Calculated properties

Compound  Symmetry  System  experiment  Functional  Remark  Net moment [μB per atom]
trigonal PtRhCo₂  P3m1, trigonal  -  -  GGA-PBEsol  -  1.06
Ga2CrO5  Cmcm  -  -  PBE+U  -  0.25
Y2Mn2O7  Fd-3m  -  saturation moment per atom 0.4818 μB (powder, 5 K, magnetization versus field)  r²SCAN  -  0.55
cubic WHfEuKO₆  F-43m, cubic  -  -  PBE+U  -  0.70
cubic SnCoNi₂  F-43m, cubic  -  -  revPBE  not the ground state  0.38
BaCa3Mn4F16  Cm  -  -  PBE+U  -  0.00
cubic GaMnNi₂  Fm-3m, cubic  -  saturation moment per atom 1.05 μB  r²SCAN  -  1.19
hexagonal TaVSe₄  P-6m2, hexagonal  ε_biax = +1.6% in the (0001) plane, all other strains zero  -  PBE+rVV10L  -  0.15
orthorhombic CoFe₂Mn  Immm, orthorhombic  -  -  GGA-PBE  -  1.99
Mn2PbO4  Ama2  -  -  PBE+U  -  1.14
rhombohedral Co₂RhIr  R-3m, rhombohedral  -  -  GGA-PBE  -  0.90
Ba2InVO6  P-3m1  -  -  PBE+U  -  0.00
orthorhombic InMn₃Ti₃Sb  Amm2, orthorhombic  ε_biax = +1.6% in the (001) plane  -  GGA-PBEsol  doubtful  0.59
hexagonal chromium monocarbide  P-6m2, hexagonal  using the MoC cell parameters  -  GGA-PBEsol  -  0.00
tetragonal VTaSe₅  I4mm, tetragonal  at a pressure of 1.5 GPa  -  GGA-PBE  -  0.00
monoclinic WSr₂EuO₆  P2₁/c, monoclinic  -  -  PBE+U  -  0.70